According to GFN1-xTB (tight binding), triclinic Sn2Si7C [#1] has a cell volume per atom of 20.6 Å^3/atom.
At the r2SCAN level, tetragonal SrFe2P2 [#139] shows a cell volume per atom of 16.3 Å^3/atom.
At the PBEsol level, tetragonal Sr2RuNbO6 [#87] ((001) biaxial strain, ε = -1.6%) shows a cell volume per atom of 12.1 Å^3/atom.
At the PET-OMAD-S (machine-learned potential) level, C15 MgZn2 [Fd-3m] (-2% biaxial strain in the (001) plane) shows a cell volume per atom of 15.6 Å^3/atom. As measured, unstrained MgZn2 (P63/mmc) has a volume of 16.23 Å³/atom (diffraction).
At the PET-OMat-S (machine-learned potential) level, WCrB8 [C2/m] (-4.5% biaxial strain in the (100) plane) shows a cell volume per atom of 7.5 Å^3/atom.
According to SCC-DFTB (tight binding), hexagonal diamond Si has a cell volume per atom of 20.4 Å^3/atom. Experimentally, Si (Fd-3m) has a volume of 20.02 Å³/atom (298 K, diffraction).
According to MACE-MPA-0 (machine-learned potential), trigonal AuCuSn2 [#164] ((0001) biaxial strain, ε = +1%) has a cell volume per atom of 21.9 Å^3/atom.
At the EDIP (force field) level, 21R-SiC ((0001) biaxial strain, ε = +2.4%) shows a cell volume per atom of 10.7 Å^3/atom. As measured, unstrained SiC (P3m1) has a volume of 10.34 Å³/atom (diffraction).
According to PET-OMAD-S+D3(BJ) (machine-learned potential), trigonal ordered Hg0.5Zn0.5S [#156] ((0001) biaxial strain, ε = -0.8%) has a cell volume per atom of 21.2 Å^3/atom.
At the Tersoff (force field) level, GeSi11 [Cm] (+1.2% biaxial strain in the (001) plane) shows a cell volume per atom of 20.5 Å^3/atom.
According to r2SCAN, ε-FeSi [#198] ((001) biaxial strain, ε = +1.6%) has a cell volume per atom of 10.9 Å^3/atom.
According to PET-MAD-S 1.6+D3(BJ) (machine-learned potential), Cd2SeTe [F-43m] has a cell volume per atom of 31.4 Å^3/atom.
At the PET-OMat-S (machine-learned potential) level, orthorhombic HfZr2TaSi4 [#25] shows a cell volume per atom of 17.5 Å^3/atom.
At the PBE level, rhombohedral ordered Hf0.4Zr0.6O2 [#166] ((11-20) biaxial strain, ε = +1.5%) shows a cell volume per atom of 11.2 Å^3/atom.
At the PBEsol level, orthorhombic ordered Ta0.5Nb0.5P [#44] ((001) biaxial strain, ε = -1.6%) shows a cell volume per atom of 15.3 Å^3/atom.
According to rev-vdW-DF2, MnCo3 [Pm-3m] has a cell volume per atom of 10.3 Å^3/atom.